Computed values

Calculations on a neutral Ir vacancy (site 3 of 3) in W2Mo2Ir3Pt (Pmm2) (32-atom supercell) with GGA-PBEsol yield an electronic density of states near the Fermi level (within about 0.4 eV) of 0.602 states/eV per atom.
With rSCAN, we obtain for neutral antisite Pt on the Au sublattice in Pt4PdAu (P4/mmm) (24-atom supercell, referenced to the pure elements) (remark: doubtful: it includes the strain energy of another functional's geometry) an E_form of -0.02 eV.
Calculations on Ca3LaInSnGe4 (Pm) with SevenNet-l3i5 (machine-learned potential) yield a heat of formation of -0.63 eV per atom.
With GGA-PBEsol, we obtain for Ta replacing Ti in TiPdGe (P31m) (1/9 substitution) a substitutional energy of 0.87 eV.
Calculations on a neutral Br vacancy (next to 3 Fr and 3 Rb) in FrRb2Br3 (P-3m1) (24-atom supercell) with DFT-LDA (remark: doubtful: the moment doesn't fit the electron count, so bands are partly filled on this k-mesh) yield a total spin moment ms of the cell of 0.779 μB and a maximum atom-resolved spin moment of 0.023 μB.
With GGA-PBEsol, we obtain for PdTi2Ge2 (P4/mbm) an electronic density of states near the Fermi level (within about 0.4 eV) of 0.682 states/eV per atom.
Calculations on Sb replacing Te in CuGa2Te4 (P-42m) (1/16 substitution) with HSE yield an electronic density of states near the Fermi level (within about 0.4 eV) of 0.311 states/eV per atom.
Calculations on Ta5Ru6Pt (Immm) with GGA-PBEsol yield a Debye temperature (elastic) of 340.6 K.
With DFT-LDA, we obtain for a neutral Pd vacancy in Hf2Pd (Fd-3m) (24-atom supercell) an electronic density of states near the Fermi level (within about 0.4 eV) of 1.173 states/eV per atom.
With MACE-MPA-0 (machine-learned potential), we obtain for O replacing N (site 2 of 8) in ordered Sc0.5In0.5N (R3m) (1/24 substitution) a substitutional energy of -2.86 eV.
With PET-MAD-S 1.6 (machine-learned potential), we obtain for YZrSe3 (P21/m) a bulk modulus B of 66 GPa.
In experiments on TiC (Fm-3m), the volume is 10.13 Å³/atom (diffraction). Calculations on rock-salt TiC (Fm-3m) with GGA-PBEsol yield a volume of 9.9 Å³/atom.